According to r²SCAN+rVV10, RbCu₂I₃ in Cmcm has a volume of 33.1 Å³/atom.

According to HSE06 hybrid DFT, Ra₂LaPaO₆ in Fm3̄m has a volume of 18.7 Å³/atom.

According to DFT (PBE), CeCu₂Al₇ in Cmmm has a volume of 17.4 Å³/atom.

At the optB86b-vdW level, (H₃O)Cl·H₂O in Pm shows a volume of 10.6 Å³/atom. Experimentally, H5ClO2 (P21/c) has a volume of 9.90 Å³/atom (diffraction).

According to DFT (PBE), chromium(III) tantalate in Cmmm has a volume of 11.1 Å³/atom.

According to r²SCAN+U+rVV10, HgMnWBr₇ in C2/m has a volume of 30.3 Å³/atom.

At the DFT (PBE) level, LiF₃ in P6₂22 (nonmagnetic calculation) shows a volume of 15.6 Å³/atom.

At the DFT (PBE) level, GdMg2 in Fd-3m shows a volume of 26.6 Å³/atom. As measured, it has a volume of 26.27 Å³/atom (diffraction).

At the r2SCAN meta-GGA level, LiAgI2 in P4/nmm shows a volume of 28.2 Å³/atom.

According to r²SCAN+rVV10, ordered CsBa₀.₅Sr₀.₅I₃ in R3 has a volume of 52.6 Å³/atom.

At the r²SCAN+U level, Ra₂BiCoO₆ in I4/mmm shows a volume of 14.8 Å³/atom.

According to DFT (PBE), sodium cyanide in P6₃mc has a volume of 21.5 Å³/atom.

At the r²SCAN+U level, farringtonite-type cobaltous phosphate in P2₁/c shows a volume of 12.4 Å³/atom. Measurements on it find a volume of 11.17 Å³/atom (diffraction).

At the DFT (PBE) level, Sc₂RuIn in P4/mmm shows a volume of 19.6 Å³/atom. Experiment gives it a volume of 19.23 Å³/atom (293 K, diffraction).

At the r²SCAN+rVV10 level, CrSn₂TaO₆ in R3 shows a volume of 15.5 Å³/atom.

At the r²SCAN+U level, Ca₂NiUO₆ in R3 shows a volume of 13.0 Å³/atom.

At the r2SCAN meta-GGA level, Ti₆Mn₇H₂ in C2 shows a volume of 13.1 Å³/atom.

At the r²SCAN+D4 level, Al₂Si₃O₈(OH)₂·H₂O in P1 shows a volume of 10.0 Å³/atom.

At the r²SCAN+U level, Tl₂ScMoF₆ in Fm3̄m shows a volume of 18.2 Å³/atom.

At the r2SCAN meta-GGA level, ordered Rb₀.₅Na₀.₅BeSb in P3̄m1 shows a volume of 26.4 Å³/atom.

At the DFT (PBE) level, La₅Ru₂Tl in I4/mcm shows a volume of 29.4 Å³/atom.

According to r2SCAN meta-GGA, MnNi4In in P63mc has a volume of 12.7 Å³/atom.

At the r²SCAN+rVV10 level, CsAu₃Te₂ in P3̄m1 shows a volume of 33.3 Å³/atom.

According to HSE06 hybrid DFT, Cs2ThF6 in C2/m has a volume of 21.9 Å³/atom.

At the r2SCAN meta-GGA level, LiY₂B₆ in P6/mmm shows a volume of 11.2 Å³/atom.

According to r2SCAN meta-GGA, LiAlO2 in I41/amd has a volume of 7.8 Å³/atom. Experiment gives LiAlO2 (P41212) a volume of 10.43 Å³/atom (345 K, diffraction).

According to r²SCAN+U, natisite-type lithium titanosilicate has a volume of 10.1 Å³/atom.

According to r²SCAN+U, Mn6Cr2O9 in R-3 has a volume of 10.8 Å³/atom.

At the r²SCANh level, Ca₂LaH₇ in I4/mmm shows a volume of 12.1 Å³/atom.

At the r2SCAN meta-GGA level, Sc₂CoCuSn₂ in P3m1 shows a volume of 18.9 Å³/atom.

According to r²SCAN+rVV10, CrNbVO₆ in C2 has a volume of 10.2 Å³/atom.

At the r2SCAN meta-GGA level, Th3RuPt2Al3 in P-62m shows a volume of 20.9 Å³/atom.